Simulation summary

trigonal HfSnPtSe₆ (P3m1) by LDA => average volume per atom 22.8 Å^3/atom
hexagonal YRu₃Si₂ (P6/mmm), -3% equibiaxial strain in (0001) by PBEsol => strain perpendicular to the (0001) plane 3.385 %
tetragonal NbO₂ (I4₁/amd), +3% strain along [001], no Poisson relaxation by PBEsol => mean NN distance 2.002 angstrom, minimum first-shell distance around O 2.002 angstrom, maximum first-shell bond length around oxygen 2.168 angstrom
orthorhombic ScAlO₃ (Imma) by rigid-ion Morse (force field) => average volume per atom 9.8 Å^3/atom; vs measured: ScAlO3 (Pnma): volume 9.30 Å³/atom (293 K, diffraction)